DFT results

At the HSE level, tetragonal barium tungsten oxide (+1.2% shear strain between [110] and [001]) shows a calculated smallest direct gap of 6.464 eV, an energy difference ΔE with respect to the unstrained lattice of 0.208 meV per atom and a τ_shear of 0.328 GPa.
According to r²SCAN, xenotime-type lutetium(III) phosphate (-1.5% uniaxial strain along [001]) has a calculated smallest direct gap of 6.961 eV. In experiments on unstrained LuPO4 (I41/amd), the optical gap is 8.6 eV (host exciton creation energy).
At the HSE06+D3(BJ) level, Zr3S4Se2 [#12] shows a calculated smallest direct gap of 1.308 eV.
According to HSE, Ge6S2Te3Se [Cm] (remark: doubtful: it relaxed to a cell whose proportions differ from the given one's by over 8%) has a calculated smallest direct gap of 1.124 eV and a hole conductivity effective mass (directional harmonic mean) of 0.298 m_0.